DFT results

## MoCrGe2S2 (P2/m), +1.5% biaxial strain in the (001) plane
PBEsol results
mean atomic volume: 17.3 Å3/atom

## CrPtS4 (P2/m), +1.5% uniaxial strain along [001]
rev-vdW-DF2 results
mean atomic volume: 17.6 Å3/atom

## SnGeCSe (R3m)
PBE+D3(BJ) results
mean atomic volume: 22.3 Å3/atom

## NiBNP (P-6m2), +2.4% biaxial strain in the (0001) plane
LDA results
mean atomic volume: 12.5 Å3/atom

## YSc2Ga2N5 (R-3m)
MACE-MPA-0 (machine-learned potential) results
mean atomic volume: 11.3 Å3/atom

## ordered W0.5Mo0.5O3 (P4/mmm), at 5 GPa
PBEsol results
mean atomic volume: 13.4 Å3/atom

## lead metastannate (Amm2)
PBE results
mean atomic volume: 14.4 Å3/atom
measured: PbSnO3 (Fd-3m): volume 15.39 Å³/atom (diffraction)

## ordered Cd0.75Zn0.25O (C2/m)
PBE results
mean atomic volume: 12.7 Å3/atom